Calculated properties

[r2SCAN+U] FeAs2O6 (C2/m): G-modulus = 75.6 GPa, Young's modulus = 196 GPa, ν = 0.30, D_calc = 5.47 g/cc, hydrostatic bulk modulus = 150 GPa, universal elastic anisotropy (A_U) = 1.1
[r2SCAN] intermetallic Y6Ir5Ag (Immm), iridium-193 Mössbauer spectra: mean IS (vs. metallic Ir) = 1.52 mm/s
[r2SCAN] Ca2Rh3GaSi4 (P-4m2): Ca 3d partial density of states at the Fermi level per eV per Ca atom = 0.38, Rh 4d partial density of states at the Fermi level per eV per Rh atom = 0.59, Ga 4s partial density of states at the Fermi level per eV per Ga atom = 0.036, Ga 4p partial density of states at the Fermi level per eV per Ga atom = 0.18, Si 3p partial density of states at the Fermi level per eV per Si atom = 0.46
[r2SCAN] LuSb2O4Cl (P4/mmm): theoretical direct band gap with SOC = 1.84 eV
[r2SCAN] intermetallic HfCu5Al7 (Imm2): lightness (L*) = 82, CIELAB a* (+ red, − green) = -1, yellowness (b*) = 0.00, chroma C* = 1
[r2SCAN+rVV10] cesium calcium copper chloride (CsCaCuCl4) (P21/m): energy separation between the two highest valence bands = 0.03 eV
[r2SCAN] ZrNiIr2 (P4/mmm): average interband dielectric loss factor ε″ over the 800–2500 nm band = 39
[r2SCAN] CaLa5N6 (C2/m): ΔH_f = -1.37 eV per atom
[r2SCAN] intermetallic SrCa2Ga3 (Cmmm): mean net atomic charge of Sr from Bader analysis = 1.24 e, mean net atomic charge of Ca from Bader analysis = 1.31 e, mean net atomic charge of Ga from Bader analysis = -1.29 e
[r2SCAN+rVV10] Ag(NO3)2 (C2/c): elastic constant C46 = 6.2 GPa
[r2SCAN] Cu3Se2S (Cc): ΔH_f = -0.22 eV per atom
[r2SCAN+rVV10] AuTeO4 (Cmmm): lightness (L*) = 49, CIELAB a* (+ red, − green) = 8, yellowness (b*) = 5, chroma C* = 10
[r2SCAN] Mg2Ru5GeB2 (P4/mbm): volume per atom = 12.7 Å³ per atom
[r2SCAN+U] barium aluminum vanadium fluoride (Ba2AlV2F11) (P32): Ba 5p PDOS per atom integrated over occupied states = 5.9, VBM-referenced center of mass of the occupied Ba 5p partial DOS = -13.09 eV, Al 3p PDOS per atom integrated over occupied states = 0.5, VBM-referenced center of mass of the occupied Al 3p partial DOS = -8.04 eV, V 3d PDOS per atom integrated over occupied states = 3.4, VBM-referenced center of mass of the occupied V 3d partial DOS = -1.02 eV
[r2SCAN + SOC] potassium thallium yttrium oxide (K4TlY3O8) (R-3m): r2SCAN gap with SOC = 2.16 eV
[r2SCAN] BaLaSi4N7 (P63mc): shortest Si–N bond length = 1.70 Å, shortest La–N bond length = 2.44 Å, shortest Ba–N bond length = 3.03 Å
[r2SCAN] intermetallic Ag7Ga3 (C2/m): elastic constant C44 = 37.1 GPa, elastic constant C55 = 12.3 GPa, elastic constant C66 = 35.0 GPa, elastic constant C15 = 11.4 GPa, elastic constant C25 = 3.3 GPa, elastic constant C35 = -13.1 GPa
[r2SCAN+rVV10] CeI2Br2 (C2/c): mean net atomic charge of Ce from Bader analysis = 1.92 e, mean net atomic charge of I from Bader analysis = -0.45 e, mean net atomic charge of Br from Bader analysis = -0.51 e
[r2SCAN] intermetallic Hf4Ti2In3 (C2/m): shortest Ti–In bond length = 2.95 Å, shortest Hf–Ti bond length = 2.97 Å, shortest Hf–In bond length = 2.99 Å
[r2SCAN] Sc12ZrAl3 (P4/mmm): ΔH_f = -0.17 eV per atom
[r2SCAN] intermetallic LaZnIn5 (P4/mmm): 450 nm reflectance = 64 %, 550 nm reflectance = 72 %, 633 nm reflectance = 73 %, 650 nm reflectance = 73 %
[r2SCAN+rVV10] C12H10BiCl3N2 (P-1): elastic constant C44 = 3.6 GPa, elastic constant C55 = 3.3 GPa, elastic constant C66 = 43.0 GPa, elastic constant C14 = 1.9 GPa, elastic constant C15 = 0.7 GPa, elastic constant C16 = 45.6 GPa
[r2SCAN] Hf2CoAl8 (P4/mmm): interband ε_2 at 0.5 eV = 61, interband ε_2 at 0.75 eV = 38, interband ε_2 at 1 eV = 29, interband ε_2 at 1.25 eV = 29, interband ε_2 at 1.5 eV = 22, interband ε_2 at 2 eV = 18
[r2SCAN] Sc3PSe2 (Immm): mean atoms-in-molecules (AIM) basin volume for Sc = 11.1 Å3, mean atoms-in-molecules (AIM) basin volume for P = 28.0 Å3, mean atoms-in-molecules (AIM) basin volume for Se = 28.9 Å3
[r2SCAN] intermetallic SrCaZn2Ga2 (P-3m1): unscreened Drude plasma energy = 3.92 eV, lowest principal unscreened plasma frequency = 3.86 eV, energy of the lowest plasmon mode = 12.22 eV, −ε_1/ε_2 at 633 nm = 0.33, solar-weighted absorptance of an optically thick sample = 42 %, visible light transmittance of a 10 nm film = 27 %
[r2SCAN+rVV10] US2Br2 (C2/m): theoretical bandgap = 0.99 eV
[r2SCAN] intermetallic Ti4MnPd (P4/mmm): mean net atomic charge of Ti from Bader analysis = 0.67 e, mean net atomic charge of Mn from Bader analysis = -1.14 e, mean net atomic charge of Pd from Bader analysis = -1.54 e
[r2SCAN] rubidium strontium tantalum oxide (RbSrTaO4) (P21/m): effective mass of electrons at an angle of 13° to the crystallographic c axis = 0.68 mₑ, electron mass transverse to that direction = 0.52 mₑ
[r2SCAN+U] BaWF6 (C2/m): ΔH_f = -3.27 eV per atom
[HSE06] SiO2 (Pm-3m): theoretical smallest direct gap = 7.37 eV, theoretical electronic band gap E_g with SOC included = 7.37 eV [observed: SiO2 (P42/mnm): optical gap 8.75 eV (single crystal, 290 K, optical absorption threshold); SiO2 (phase not stated): band gap 9.0 eV (300 K)]
[r2SCAN+U] manganese tin tungsten oxide (MnSnWO6) (P-31c): ΔH_f = -2.00 eV per atom
[r2SCAN] praseodymium neodymium promethium nitride (PrNdPm2N4) (P2/m): effective electron mass at 2° to the [10−1] direction = 0.13 mₑ, electron mass transverse to that direction = 0.12 mₑ